DFT results

AuAs (space group P-3m1) was studied in rMS-RPBEl, where its theoretical bandgap energy equals 0.00 eV.

ordered Rb0.5Li0.5TlBr0.5Cl1.5 (space group Pm) was studied in r2SCAN meta-GGA, where its theoretical bandgap energy equals 3.65 eV.

Within HSEsol, HfTiNbZn (space group P4mm) is found to have a theoretical bandgap energy of 0.00 eV.

ordered In0.75Ga0.25P0.75As0.25 (space group Cm) (-2.4% (001) biaxial strain) was studied in SOGGA, where its theoretical bandgap energy equals 0.30 eV.

ordered Cd0.2Hg0.4Zn0.4S (space group Imm2) was studied in HSE06 hybrid DFT, where its theoretical bandgap energy equals 1.47 eV.

Zr5Zn (space group P4/mmm) was studied in DFT-LDA, where its theoretical bandgap energy equals 0.00 eV.

Within GFN1-xTB (tight binding), PbSi7 (space group Cm) is found to have a theoretical bandgap energy of 0.00 eV.

Within GGA-PBEsol, In3Ga (space group Pm-3m) (on the lattice of Mg3Ga) is found to have a theoretical bandgap energy of 0.00 eV.

Sc3GaN4 (space group Pmmm) (+0.8% biaxial strain in the (010) plane) was studied in vdW-DF-cx, where its theoretical bandgap energy equals 0.48 eV.

Within r2SCAN meta-GGA, YTlSSe (space group P-6m2) (-3.6% uniaxial strain along [0001], other dimensions held) is found to have a theoretical bandgap energy of 1.45 eV.

Within HISS, BaYB2O6 (space group R-3) is found to have a theoretical bandgap energy of 0.00 eV.

Within TASK, ordered Sn0.2Ge0.8S0.4Se0.6 (space group R3m) is found to have a theoretical bandgap energy of 0.41 eV.

Mg2OS (space group Pmmn) (under an applied pressure of 6 GPa) was studied in ωB97X, where its theoretical bandgap energy equals 9.41 eV.

Within r2SCAN meta-GGA, Cu2InGaTe4 (space group I-4) is found to have a theoretical bandgap energy of 1.16 eV. As measured, Cu2InGaTe4 (alloy, I-42d) has a band gap of 1.27 eV (film, optical absorption).

Ta2Se (space group P4/nmm) (-2.4% uniaxial strain parallel to [110]) was studied in GGA-PBEsol, where its theoretical bandgap energy equals 0.00 eV. Experimentally, unstrained Ta2Se (P4/nmm) has a band gap of 0 eV (a metal, no gap).

Within DFT-LDA, HfTaGe (space group Ima2) is found to have a theoretical bandgap energy of 0.00 eV.

MgZnHg4Se4Te2 (space group Cm) (under an applied pressure of 2 GPa) was studied in HSE06 hybrid DFT, where its theoretical bandgap energy equals 0.80 eV.

Cu2Bi2O2SSe (space group P4mm) (+2.4% uniaxial strain along [001]) was studied in DSH, where its theoretical bandgap energy equals 1.50 eV. In experiments on unstrained BiCuOS0.5Se0.5 (alloy, P4/nmm), the band gap is 0.89 eV (infrared diffuse reflectance).

AlSCl (space group P3m1) (+1.5% strain along the [1-100] axis, no transverse cell relaxation) was studied in revPBE0, where its theoretical bandgap energy equals 5.68 eV.

RbK2Cl3 (space group P-3m1) was studied in evGW@r²SCAN, where its theoretical bandgap energy equals 8.93 eV.

Within HSE06 hybrid DFT, Sr2Ir2AlSi (space group P4mm) is found to have a theoretical bandgap energy of 0.00 eV.

PbBe4SSe4 (space group I-4m2) was studied in HSE06 hybrid DFT, where its theoretical bandgap energy equals 1.01 eV.

Sn2S3Te (space group P-3m1) (+1% biaxial strain in the (0001) plane, other dimensions held) was studied in DFT-LDA, where its theoretical bandgap energy equals 0.40 eV.

Within HSE06 hybrid DFT, CaO2 (space group Immm) is found to have a theoretical bandgap energy of 4.06 eV.

Within HSE06 hybrid DFT, InSc3O6 (space group R-3) is found to have a theoretical bandgap energy of 5.81 eV.

Within vdW-DF3-opt2, V2W (space group C2/m) is found to have a theoretical bandgap energy of 0.00 eV.

FrPtH2 (space group Cmcm) was studied in OFR2, where its theoretical bandgap energy equals 0.00 eV.

Ta2CrCo (space group Fm-3m) was studied in GGA-PBEsol, where its theoretical bandgap energy equals 0.00 eV.

Within HISS, AuSbS3 (space group Cmc21) is found to have a theoretical bandgap energy of 1.13 eV.

K2ZrH6 (space group P-62m) was studied in GGA-PBEsol, where its theoretical bandgap energy equals 3.50 eV.

Within GGA-PBEsol, NbRu2Cu (space group Fm-3m) is found to have a theoretical bandgap energy of 0.00 eV.

Within WC, ZrNiSi4 (space group R-3m) is found to have a theoretical bandgap energy of 0.00 eV.